DFT results

At the GGA-PBEsol level, AgCo in No. 123 shows a D_calc of 10.14 g/cm^3, a mean nearest-neighbour (NN) spacing of 2.635 Å, a unit-cell parameter a of 2.635 Å, a length of lattice vector c of 3.932 Å and an average distance from the Co site to its 12 nearest neighbors of 2.684 Å. At the r²SCAN level, AgAu2PdIn2 in P3m1 shows a D_calc of 12.72 g/cm^3, a mean nearest-neighbour (NN) spacing of 2.812 Å, a unit-cell parameter a of 4.631 Å, a length of lattice vector c of 5.889 Å and an average distance from the Pd site to its 14 nearest neighbors of 3.053 Å. According to r²SCAN, Mg3CdHf4Ni6 in No. 6 has a D_calc of 9.063 g/cm^3, a mean nearest-neighbour (NN) spacing of 2.629 Å, a unit-cell parameter a of 7.441 Å, a cell parameter along the b axis of 4.345 Å, a length of lattice vector c of 7.538 Å and a conventional unit cell angle β of 109.8 deg. At the GGA-PBEsol level, Fe3Pd in No. 65 shows a D_calc of 9.252 g/cm^3, a mean nearest-neighbour (NN) spacing of 2.445 Å, a unit-cell parameter a of 2.960 Å, a cell parameter along the b axis of 4.135 Å, a length of lattice vector c of 8.036 Å and an average distance from the Pd site to its 8 nearest neighbors of 2.561 Å. According to HSE06+D3, SiSSe in I-4m2 has a D_calc of 3.233 g/cm^3, a mean nearest-neighbour (NN) spacing of 2.207 Å, a unit-cell parameter a of 6.891 Å and a length of lattice vector c of 12.04 Å. In the lab, SiSSe (phase not stated) shows a density of 2.63 g/cm³ (orthorhombic, shock-synthesised). According to r²SCAN, Pb5Zn2Se2Te5 in No. 160 has a D_calc of 7.377 g/cm^3, a mean nearest-neighbour (NN) spacing of 2.916 Å, a unit-cell parameter a of 4.372 Å, a length of lattice vector c of 80.08 Å and an average distance from the Zn site to its 6 nearest neighbors of 3.026 Å. At the r2SCAN+D3(BJ) level, ordered GaSe0.5S0.5 in No. 160 shows a D_calc of 4.536 g/cm^3, a mean nearest-neighbour (NN) spacing of 2.392 Å, a unit-cell parameter a of 3.667 Å, a length of lattice vector c of 23.62 Å and an average distance from the Ga site to its 4 nearest neighbors of 2.402 Å. According to r²SCAN, Rh3ReAs4 in Pm has a D_calc of 10.53 g/cm^3, a mean nearest-neighbour (NN) spacing of 2.447 Å, a unit-cell parameter a of 5.685 Å, a cell parameter along the b axis of 3.527 Å, a length of lattice vector c of 6.252 Å and a conventional unit cell angle β of 90.65 deg. At the r²SCAN level, VMnFe4 in No. 216 (remark: doubtful) shows a D_calc of 7.080 g/cm^3, a mean nearest-neighbour (NN) spacing of 2.521 Å, a unit-cell parameter a of 6.760 Å and an average distance from the Mn site to its 16 nearest neighbors of 2.833 Å. According to r²SCAN, TaNbCo2Si4 in No. 115 has a D_calc of 7.935 g/cm^3, a mean nearest-neighbour (NN) spacing of 2.535 Å, a unit-cell parameter a of 3.582 Å, a length of lattice vector c of 8.222 Å and an average distance from the Si site to its 12 nearest neighbors of 2.663 Å. At the HSE level, elpasolite Cs2KGaF6 (+1% axial strain in the [001] direction) shows a D_calc of 4.334 g/cm^3, a mean nearest-neighbour (NN) spacing of 2.246 Å, a minimum first-shell coordination distance d_min of Ga of 1.914 Å, a distance from gallium to the furthest atom in its first coordination sphere of 1.922 Å and a mean lateral strain ε_lat of -0.243 %. At the HSE level, CsNa2Au3Sb2 in No. 166 shows a D_calc of 7.226 g/cm^3, a mean nearest-neighbour (NN) spacing of 3.002 Å, a unit-cell parameter a of 6.076 Å, a length of lattice vector c of 21.85 Å and an average distance from the Na site to its 14 nearest neighbors of 3.601 Å. According to GGA-PBEsol, Cu5Rh7 in P3m1 has a D_calc of 11.19 g/cm^3, a mean nearest-neighbour (NN) spacing of 2.588 Å, a unit-cell parameter a of 2.641 Å, a length of lattice vector c of 25.50 Å and an average distance from the Rh site to its 12 nearest neighbors of 2.643 Å. According to r2SCAN+rVV10, Zr2PtS2Se4 in No. 156 has a D_calc of 6.024 g/cm^3, a mean nearest-neighbour (NN) spacing of 2.580 Å, a unit-cell parameter a of 3.712 Å, a length of lattice vector c of 17.50 Å and an average distance from the Pt site to its 6 nearest neighbors of 2.471 Å. At the GGA-PBEsol level, ZnTiBr6 in No. 225 shows a D_calc of 3.781 g/cm^3, a mean nearest-neighbour (NN) spacing of 2.504 Å, a unit-cell parameter a of 10.13 Å and an average distance from the Br site to its 2 nearest neighbors of 2.534 Å. According to r²SCAN, CoNiAl6 in No. 187 has a D_calc of 4.179 g/cm^3, a mean nearest-neighbour (NN) spacing of 2.417 Å, a unit-cell parameter a of 4.133 Å, a length of lattice vector c of 7.507 Å and an average distance from the Ni site to its 11 nearest neighbors of 2.591 Å. According to r²SCAN, HgMgSeTe in No. 115 has a D_calc of 5.769 g/cm^3, a mean nearest-neighbour (NN) spacing of 2.690 Å, a unit-cell parameter a of 4.484 Å, a length of lattice vector c of 12.35 Å and an average distance from the Mg site to its 4 nearest neighbors of 2.684 Å. According to GGA-PBEsol, Ni3Zn2Sn in No. 164 has a D_calc of 9.241 g/cm^3, a mean nearest-neighbour (NN) spacing of 2.478 Å, a unit-cell parameter a of 4.147 Å, a length of lattice vector c of 5.133 Å and a first-shell ⟨d⟩ at the Ni site of 2.685 Å. At the HSE level, Na2LiBi3ZrS8 in No. 12 shows a D_calc of 4.730 g/cm^3, a mean nearest-neighbour (NN) spacing of 2.708 Å, a unit-cell parameter a of 13.71 Å, a cell parameter along the b axis of 7.949 Å, a length of lattice vector c of 8.045 Å and a conventional unit cell angle β of 124.6 deg. According to r2SCAN+rVV10, PSnF7 in No. 2 has a D_calc of 4.289 g/cm^3, a mean nearest-neighbour (NN) spacing of 1.739 Å, a unit-cell parameter a of 4.591 Å, a cell parameter along the b axis of 6.995 Å, a length of lattice vector c of 7.229 Å and an average distance from the Sn site to its 3 nearest neighbors of 2.312 Å. At the r²SCAN level, Ag2Tl in Cmcm shows a D_calc of 11.28 g/cm^3, a mean nearest-neighbour (NN) spacing of 2.935 Å, a cell parameter along the b axis of 5.262 Å, a length of lattice vector c of 4.875 Å and an average distance from the Tl site to its 12 nearest neighbors of 3.137 Å. According to GGA-PBEsol, GdY3Ga4O12 in No. 6 has a D_calc of 6.764 g/cm^3, a mean nearest-neighbour (NN) spacing of 2.031 Å, a unit-cell parameter a of 5.253 Å, a cell parameter along the b axis of 7.549 Å, a length of lattice vector c of 5.540 Å and a conventional unit cell angle β of 90.03 deg. According to GGA-PBEsol, Y2MnCo3 in No. 166 has a D_calc of 7.691 g/cm^3, a mean nearest-neighbour (NN) spacing of 2.580 Å, a unit-cell parameter a of 5.110 Å, a length of lattice vector c of 11.73 Å and an average distance from the Mn site to its 6 nearest neighbors of 2.449 Å. At the GGA-PBEsol level, Ba2CoPO6 in Fm-3m (spins alternating (001) planes) shows a D_calc of 6.437 g/cm^3 and a mean nearest-neighbour (NN) spacing of 1.939 Å. At the rVV10 level, C4H5NO4Se in P-1 shows a D_calc of 2.213 g/cm^3, a mean nearest-neighbour (NN) spacing of 1.253 Å, a unit-cell parameter a of 6.586 Å, a cell parameter along the b axis of 7.480 Å, a length of lattice vector c of 7.525 Å and an average distance from the Se site to its 2 nearest neighbors of 1.630 Å. According to GGA-PBEsol, LiNbRhTl in No. 216 has a D_calc of 10.70 g/cm^3, a mean nearest-neighbour (NN) spacing of 2.738 Å, a unit-cell parameter a of 6.323 Å and an average distance from the Nb site to its 8 nearest neighbors of 2.738 Å. According to GGA-PBEsol, diiron nitride in No. 60 has a D_calc of 7.729 g/cm^3, a mean nearest-neighbour (NN) spacing of 1.854 Å, a unit-cell parameter a of 4.294 Å, a cell parameter along the b axis of 5.383 Å, a length of lattice vector c of 4.673 Å and a shortest interatomic distance involving Fe of 1.854 Å. As measured, it has a = 4.423, b = 5.531, c = 4.821 Å (powder X-ray diffraction, on the paper's own axes). As measured, Fe2N (phase not stated) has a density of 7.08 g/cm³ (X-ray density). According to r²SCAN, Ag2HgGeSeTe3 in P1 has a D_calc of 6.434 g/cm^3 and a mean nearest-neighbour (NN) spacing of 2.590 Å. According to r²SCAN, CaLa3Pd2Si2 in No. 1 has a D_calc of 5.808 g/cm^3, a mean nearest-neighbour (NN) spacing of 2.834 Å, a unit-cell parameter a of 7.421 Å, a cell parameter along the b axis of 7.431 Å, a length of lattice vector c of 8.437 Å and an average distance from the Pd site to its 2 nearest neighbors of 2.631 Å. According to GGA-PBEsol, Zr2V6SiGe3 in C2 has a D_calc of 6.766 g/cm^3, a mean nearest-neighbour (NN) spacing of 2.522 Å, a unit-cell parameter a of 8.577 Å, a cell parameter along the b axis of 8.147 Å, a length of lattice vector c of 5.157 Å and a conventional unit cell angle β of 90.03 deg. At the r²SCAN level, La2Ga2In2O in No. 139 shows a D_calc of 6.375 g/cm^3, a mean nearest-neighbour (NN) spacing of 2.514 Å, a unit-cell parameter a of 4.737 Å, a length of lattice vector c of 15.39 Å and an average distance from the Ga site to its 2 nearest neighbors of 2.368 Å. At the r²SCAN level, InCuGa2Te4 in I-42m shows a D_calc of 5.467 g/cm^3, a mean nearest-neighbour (NN) spacing of 2.676 Å, a unit-cell parameter a of 6.660 Å, a length of lattice vector c of 11.34 Å and an average distance from the In site to its 4 nearest neighbors of 2.924 Å.